Calculated properties

Experiment gives LuLaO3 (perovskite, Pnma) an optical gap of 5.6 eV. GW (G0W0 from PBE) gives LuLaO3 (space group #156) (remark: doubtful) a theoretical bandgap of 4.69 eV.
GW (G0W0 from LDA) gives ordered Sn0.5Si0.5O2 (space group #65) (under biaxial strain of +1% in the (010) plane) a theoretical lowest direct band-gap energy E_dir of 3.960 eV.
In experiments on CaSrSi (Pnma), a = 8.108, b = 4.944, c = 9.17 Å (diffraction, on the paper's own axes). r2SCAN predicts that CaSrSi (space group #62) (under biaxial strain of -1% in the (001) plane) has a length of lattice vector a of 8.019 Å, a cell length b of 4.889 Å, a cell parameter along the c axis of 9.176 Å, a calculated density of 2.876 g cm⁻³, a mean nearest-neighbour (NN) spacing of 3.112 Å and a d_min(Sr–first shell) of 3.277 Å.
PBE predicts that MnFeNi6 (space group P4/mmm) (+0.5% biaxial strain in the (100) plane) (remark: doubtful) has a ⟨σ∥⟩ (tension positive) of 1.249 GPa.
PBE+D3(BJ) gives SnZnS3 (space group #148) a mean atomic volume of 20.9 A^3/atom.
SevenNet-l3i5 (machine-learned potential) gives WTiCN (space group P-3m1) a mean atomic volume of 10.2 A^3/atom.
PBEsol gives Sn2RbAsBr2 (space group #187) (under +1.5% shear between [1-100] and [11-20]) an energy difference ΔE with respect to the unstrained lattice of 0.168 meV per atom and a τ_shear of 0.119 GPa.
PBEsol gives SnPdAg2 (space group #6) (under uniaxial strain of -1% in the [001] direction) a mean atomic volume of 17.2 A^3/atom.
LDA gives GaAlS3 (space group #155) (remark: without LO-TO splitting) a highest optical phonon frequency at Γ of 413 cm-1.
When unstrained GaCuS2 (I-42d) is measured, the volume is 18.72 Å³/atom (diffraction). SevenNet-l3i5 (machine-learned potential) predicts that GaCuS2 (space group #166) (under biaxial strain of -3% in the (0001) plane) has a mean atomic volume of 15.4 A^3/atom.
HSEsol predicts that ordered CaZr0.5Hf0.5O3 (space group #123) has a theoretical bandgap of 4.91 eV.
PBE predicts that ordered Cd0.5Hg0.5Te (space group #115) has a lowest optical phonon frequency at Γ (imaginary shown as negative) of 20.72 cm-1.
PBE+U gives Ca3CoO4F (space group I4/mcm) a maximum atom-resolved spin moment of 2.960 Bohr magnetons.
LDA predicts that a two-dimensional structure of ordered HfS0.5Se1.5 has a mean nearest-neighbour (NN) spacing of 2.569 Å, a thickness t measured between outermost atomic centres of 3.161 Å, a length of lattice vector a of 3.649 Å, a cell length b of 6.314 Å and an avg. NN distance at the Hf site (6 neighbors) of 2.604 Å.
LDA gives W2CoPt (space group Pmm2) (at 4 GPa) a mean atomic volume of 13.6 A^3/atom.
r2SCAN gives GeZrSi2O8 (space group #119) (remark: doubtful: it includes the strain energy of another functional's geometry) a heat of formation of -2.71 eV atom⁻¹.